DFT results

Task: estimate the GLLB-SC result for ordered Ga0.25Al0.75N (I-42m) (-4.5% biaxial strain in the (100) plane) (remark: doubtful).
Answer: reciprocal of the direction-averaged inverse hole effective mass 0.573 m_e

Task: estimate the r2SCAN meta-GGA result for BaCu2Se2 (I4/mmm) (-1% biaxial strain in the (001) plane).
Answer: volume 21.3 Å³/atom
Experiment gives unstrained BaCu2Se2 (I4/mmm) a volume of 21.52 Å³/atom (diffraction).

Task: estimate the GGA-PBEsol result for Pb2SnS2Se (I4/mmm) (-0.75% biaxial strain in the (001) plane) (remark: without LO-TO splitting).
Answer: ω_max(Γ) 162 1/cm

Task: estimate the GGA-PBEsol result for YScTa2O8 (yttrium scandium tantalum oxide) (P2).
Answer: shear sound speed (polycrystalline) 2.642 km s⁻¹ and θD^el 384.7 K